compound & space group & case & theory & theoretical band-gap energy [eV] & expt. \\
\hline
magnesium ruthenium phosphide Mg2Ru2P & P4/mbm & - & r²SCAN+SOC & 0.00 & - \\
barium indium arsenide Ba3In2As4 & C2/c & - & DD-r²SCANH & 1.62 & - \\
Pt4Zn intermetallic & I4/m & - & optB86b-vdW & 0.00 & - \\
Be2C3 & Pnnm & - & HSE06 & 1.83 & - \\
Cs3KRb2Au3Br3 & Cm & keeping the Cs3KRb2Au3Cl3 lattice & PBEsol & 2.81 & - \\
SrCuSb & P63/mmc & - & HSE06 & 0.50 & - \\
RbCN & Pmmn & keeping the KCN lattice & PBEsol & 4.60 & - \\
ordered Hf0.5Zr0.5S2 & P2/m & -3% axial strain along [010] at fixed cross-section & HSE06+D3 & 1.46 & - \\
Cs3F2Br & P-3m1 & - & r²SCAN & 4.82 & - \\
copper(I) cyanide & R3m & keeping the AgCN lattice & HSE06+D3 & 4.51 & - \\
CN & Pnnm & - & RS-DDH & 5.47 & - \\
MgIr2In intermetallic & Fm-3m & - & TM & 0.00 & - \\
Y6C2NO3 & C2/m & - & LDA & 0.00 & - \\
half-Heusler TiIrSb & F-43m & - & rSCAN & 1.05 & optical gap 2.4 eV (diffuse reflectance) \\
ordered In0.5Al0.5S0.5Te0.5 & Pm & biaxially strained by +0.5% in the (001) plane & r²SCAN0 & 2.02 & - \\
B2NP & Pmn2_1 & under uniaxial strain of -1.5% in the [010] direction & r²SCAN0 & 2.20 & - \\
Zn7S3Te4 & Imm2 & - & HSE06 & 1.55 & - \\
WSn2S2Se4 & P3m1 & - & rVV10 & 0.00 & - \\
GeSi2N4 & Fd-3m & at 5 GPa & DD-r²SCANH & 5.35 & - \\
red lead & Pbam & biaxially strained by -0.75% in the (100) plane & HSE06 & 1.92 & unstrained Pb3O4 (red lead, P42/mbc): band gap 2.14 eV \\
wolframite-type zinc tungstate & - & - & HSE06 & 4.39 & - \\
calcium magnesium telluride Ca4MgTe5 & Immm & biaxially strained by -1% in the (001) plane & r²SCAN & 1.97 & - \\
MgHf2Au3 intermetallic & P4/mmm & - & optB86b-vdW & 0.00 & - \\
zinc-blende ZnS & F-43m & -1% uniaxial strain along [001] & HISS & 3.90 & unstrained ZnS (β, F-43m): band gap 3.54 eV (300 K) \\
beryllium cadmium sulfide BeCd3S4 & P-43m & biaxially strained by -0.5% in the (001) plane & BLYP+D3(BJ) & 1.68 & - \\
SrBiBS4 & C2/m & biaxially strained by -1.2% in the (100) plane & HSE06 & 2.49 & - \\
ordered In0.5Al0.5P0.5Sb0.5 & Pmm2 & keeping the InAlAsSb lattice & HSE06 & 0.76 & - \\
CdBeSSe & Pmn2_1 & biaxially strained by +2.4% in the (001) plane & DD-r²SCANH & 3.46 & - \\
AlZrSiN & P6_3mc & - & HSE06 & 0.00 & - \\
Pb3Ge2S2Se3 & R3m & - & HSE06 & 0.83 & - \\
PtZn intermetallic & P4/nmm & - & HISS+SOC & 0.00 & - \\
dimolybdenum nitride & R-3m & at 2 GPa & rSCAN & 0.00 & Mo2N (phase not stated) at ambient pressure: band gap 0 eV (a metal, no gap) \\